DFT results

With r²SCAN+D3(BJ), we obtain for Cl2FLa (No. 194) ((0001) in-plane biaxial strain of +0.8%) a V/N of 24.1 Å^3/atom.

With HSE06, we obtain for Lu6WO12 (R-3) a V/N of 13.0 Å^3/atom.

With r2SCAN, we obtain for GaNaTe2 (No. 166) a V/N of 27.6 Å^3/atom.

Calculations on SnTaW2 (No. 40) with N12 yield a V/N of 17.0 Å^3/atom.

With EAM (force field), we obtain for purple plague (Al2Au) ((111) in-plane biaxial strain of +1%) a V/N of 19.3 Å^3/atom. Experimentally, unstrained Al2Au (Fm-3m) has a volume of 18.00 Å³/atom (diffraction).

Calculations on Mo3VS2Se6 (P3m1) with rev-vdW-DF2 yield a V/N of 19.5 Å^3/atom.

With r2SCAN, we obtain for HfInRuSc (No. 99) a V/N of 19.3 Å^3/atom.

With PBEsol, we obtain for tiemannite (HgSe) a V/N of 28.8 Å^3/atom. In experiments on it, the volume is 27.98 Å³/atom (diffraction).

Calculations on rhombohedral CdO3Ti (at 6 GPa) with PET-OMat-S (machine-learned potential) yield a V/N of 11.8 Å^3/atom. In experiments on CdO3Ti (R-3) at ambient pressure, the volume is 11.85 Å³/atom (diffraction).

With r2SCAN, we obtain for Nb3VAs4Te4 (C2) (at 4 GPa) a V/N of 20.3 Å^3/atom.

Calculations on PtP (R-3m) (-3% biaxial strain in the (0001) plane) with PBEsol yield a V/N of 16.1 Å^3/atom.

With MACE-MPA-0 (machine-learned potential), we obtain for tetragonal MnN a V/N of 9.1 Å^3/atom.

Calculations on C2H4N2Te2 (No. 14) with rVV10 yield a V/N of 15.9 Å^3/atom.

Calculations on Ag2Ga2ScSr (No. 164) with HSE06 yield a V/N of 22.5 Å^3/atom.

With r2SCAN, we obtain for Al3GaNb4Ru4V4 (No. 215) a V/N of 15.1 Å^3/atom.

Calculations on BeTe (F-43m) with r²SCAN+SOC yield a V/N of 22.6 Å^3/atom.

With SevenNet-l3i5 (machine-learned potential), we obtain for μ-Co7Nb6 (No. 166) a V/N of 13.8 Å^3/atom.

Calculations on CaPb4Se3Te2 (No. 8) with PBEsol yield a V/N of 30.0 Å^3/atom.

With PET-OMat-S (machine-learned potential), we obtain for HfPd4Ti (No. 131) a V/N of 16.4 Å^3/atom.

Calculations on CsN2Sb (No. 227) (at 4 GPa) with HSE06 yield a V/N of 21.0 Å^3/atom.

Calculations on Au3Mo4O12 (No. 204) ((001) in-plane biaxial strain of -1%) with r2SCAN yield a V/N of 11.8 Å^3/atom.

Calculations on Cu3Ge4O12Sr (No. 204) with r2SCAN yield a V/N of 9.6 Å^3/atom.

Calculations on AgCu (No. 123) (-1% strain applied along the [100] axis) with PBEsol yield a V/N of 14.0 Å^3/atom.

With HSE06, we obtain for Co4Ge4Nb3 (No. 71) a V/N of 13.6 Å^3/atom.